When a neutral Ru-on-Ag antisite defect in TiRuAgAl (I-4m2, tetragonal) (cell size N<sub>atoms</sub> = 36) is calculated with DFT-PBEsol, the D(E) averaged from about 0.4 eV below to about 0.4 eV above E<sub>F</sub> is 0.562 states/eV per atom.
When Pd substituting for Zn in chalcopyrite ZnSiP2 (I-42d) (1 in 8) is calculated with DFT-PBEsol, the calculated largest energy gap near the Fermi level is 0.798 eV and the calculated energy of the lowest unoccupied state relative to the highest occupied state is 0.000 eV. In experiments on undoped ZnSiP2 (chalcopyrite, I-42d), the band gap is 2.1 eV.
We ran hybrid DFT (HSE06) on a (11-20)-oriented Sc<sub>4</sub>SnC<sub>2</sub>Se surface (P-6m2, hexagonal) (film 5.1 angstroms in thickness) and found that its calculated E<sub>g</sub> (direct) is 0.571 eV.
We ran HISS on a neutral Ir interstitial in La<sub>2</sub>VIr<sub>4</sub>Si<sub>3</sub> (P-4m2, tetragonal) (cell size N<sub>atoms</sub> = 30) and found that its D(E) averaged from about 0.4 eV below to about 0.4 eV above E<sub>F</sub> is 0.329 states/eV per atom, its near-E<sub>F</sub> spin polarization is -0.89 % and its max. atomic spin moment m<sub>s</sub> is 1.769 Bohr magnetons.
When Pd replacing Au (next to 11 Au, 1 Pt and 1 Sr) in SrPtAu<sub>11</sub> (P-1, triclinic) (1 of 22 replaced) is calculated with DFT-PBEsol, the substitutional energy is -0.05 eV.
When Cr substituting for Pt in Sr3CuPtO6 (C2/c) (1 in 4) is calculated with HSE12 (remark: not the ground state), the calculated energy of the lowest unoccupied state relative to the highest occupied state is 2.918 eV, the total magnetization of the cell is 6 Bohr magnetons and the max. atomic spin moment m<sub>s</sub> is 1.786 Bohr magnetons.
When ZrSiC<sub>2</sub> (Cm, monoclinic) is calculated with SevenNet-l3i5 (machine-learned potential), the volume is 13.2 Å³ per atom.
We ran hybrid DFT (HSE06) on the (10-11) surface of CaTiO3 (R-3) (17.4 Å film) and found that its specific surface energy is 0.96 J m⁻².
We ran vdW-DF2 on a (010)-oriented TaIr<sub>5</sub> surface (Cmmm, orthorhombic) (film 5.8 angstroms in thickness) and found that its specific surface energy is 1.91 J m⁻².
When a neutral Pt vacancy defect (9-fold site) in Ca<sub>3</sub>Pt<sub>4</sub>Si<sub>2</sub> (C2/m, monoclinic) (cell size N<sub>atoms</sub> = 27) is calculated with DFT (LDA), the D(E) averaged from about 0.4 eV below to about 0.4 eV above E<sub>F</sub> is 0.487 states/eV per atom.
When C substituting for O in zircon-type ScVO4 (I41/amd) (1 in 24) is calculated with hybrid DFT (HSE06), the calculated largest energy gap near the Fermi level is 2.569 eV, the calculated energy of the lowest unoccupied state relative to the highest occupied state is 2.569 eV, the total magnetization of the cell is 2 Bohr magnetons and the max. atomic spin moment m<sub>s</sub> is 0.685 Bohr magnetons. As measured, undoped ScVO4 (I41/amd) has an optical gap of 3.49 eV (77 K, lowest band of the luminescence excitation spectrum).
When Ni2AuCu (P4mm) is calculated with EAM (force field), the shear modulus (VRH average) is 37.09 GPa, the polycrystalline Young's modulus (Hill) is 100.8 GPa, the second-order elastic constant C<sub>11</sub> is 171.0 GPa, the second-order elastic constant C<sub>12</sub> is 74.43 GPa, the second-order elastic constant C<sub>13</sub> is 111.6 GPa and the second-order elastic constant C<sub>33</sub> is 139.4 GPa.
When TiMnSe<sub>4</sub> (C2/m, monoclinic) is calculated with r²SCAN+rVV10, the D(E) averaged from about 0.2 eV below to about 0.2 eV above E<sub>F</sub> is 0.281 states/eV per atom, the near-E<sub>F</sub> spin polarization is 66.11 % and the max. atomic spin moment m<sub>s</sub> is 3.372 Bohr magnetons.
We ran N12-SX on a neutral La vacancy defect in La<sub>2</sub>Pt<sub>4</sub>CuSi<sub>3</sub> (C222, orthorhombic) (cell size N<sub>atoms</sub> = 40) and found that its D(E) averaged from about 0.4 eV below to about 0.4 eV above E<sub>F</sub> is 0.406 states/eV per atom.
When a (110)-oriented Ti<sub>2</sub>Mo<sub>2</sub>Ru surface (I4/mmm, tetragonal) (film 8.7 angstroms in thickness) is calculated with PET-MAD-S 1.6 (machine-learned potential), the specific surface energy is 2.83 J m⁻².
When Cd<sub>2</sub>MgZn<sub>3</sub>O<sub>6</sub> (Cm, monoclinic) is calculated with MACE-MPA-0 (machine-learned potential), the ΔH<sub>f</sub> is -1.61 eV atom⁻¹.